| Crystal | Space group | System | expt. | Method | Remark | Result |
|---|---|---|---|---|---|---|
| Na2CaZrO4 | P1 | - | - | DFT-PBE | doubtful | directional harmonic mean hole mass ⟨1/mh*⟩⁻¹ 8.486 m_0 |
| TiSi7C8 | P3m1 | - | - | PET-OMat-S (machine-learned potential) | - | ΔEf -0.21 eV atom⁻¹ |
| GeSiS4 | I-4 | +2% biaxial strain in the (001) plane | - | SevenNet-l3i5 (machine-learned potential) | - | strain energy per atom 1.046 meV atom⁻¹; ⟨σ∥⟩ (tension positive) 0.333 GPa |
| MoPt2 | Immm | +2.4% biaxial strain in the (001) plane | unstrained MoPt2 (Immm): volume = 14.77 Å³/atom (diffraction) | PET-OMAD-S (machine-learned potential) | - | V/N 15.4 Å³/atom |
| gadolinium mononitride (GdN) | Fm-3m | +1% biaxial strain in the (110) plane | unstrained GdN (Fm-3m): saturation moment per atom = 3.3 μB (0 K) | r2SCAN+D3(BJ) | - | total magnetic moment per atom 3.50 μB/atom |
| HfVTiO6 | P3m1 | - | - | DFT (LDA) | - | mean density of states in a window of roughly ±0.2 eV centred on EF 0.315 states/eV per atom; electron spin polarization in an energy window around EF 100 %; maximum spin magnetic moment on a single atom 0.813 Bohr magnetons |
| ZrSSe | - | sheet | - | BLYP | doubtful | electron affinity 4.91 eV |
| BaGeCO | P3m1 | - | - | DFT (LDA) | - | calculated smallest valence-to-conduction band gap at the same k-point 1.060 eV |
| MnFeP | P4/nmm | - | - | DFT-PBEsol | - | V/N 11.2 Å³/atom |
| Ba2ZrTiO6 | P4/mmm | +1% biaxial strain in the (100) plane | - | rigid-ion Morse (force field) | - | V/N 14.0 Å³/atom |
| Ba2ZrSnO6 | I4/m | - | BaZr0.5Sn0.5O3 (alloy, Pm-3m): band gap = 4.2 eV (UV-vis diffuse reflectance at room temperature) | PW91 | - | calculated band gap Eg 4.00 eV |
| Mo4Se5S3 | Cm | - | - | vdW-DF-cx | - | calculated smallest valence-to-conduction band gap at the same k-point 1.440 eV |
| InB3N2P2 | P-6m2 | - | - | rev-vdW-DF2 | - | mean density of states in a window of roughly ±0.2 eV centred on EF 0.069 states/eV per atom |
| TaGe | P6_3/mmc | - | - | DFT-PBE | - | compression modulus 114 GPa |
| Janus SnSSe | P3m1 | - | - | DFT (LDA) | - | lowest optical phonon frequency at Γ (imaginary shown as negative) 149.8 cm-1 |
| TiPdGe | P-62m | -1.5% biaxial strain in the (0001) plane, other dimensions held | - | DFT-PBE | - | average distance from each atom to its closest neighbor 2.553 angstrom; shortest Pd–X distance (X in the first shell) 2.467 angstrom; maximum distance from Pd to its first-shell neighbors 2.516 angstrom |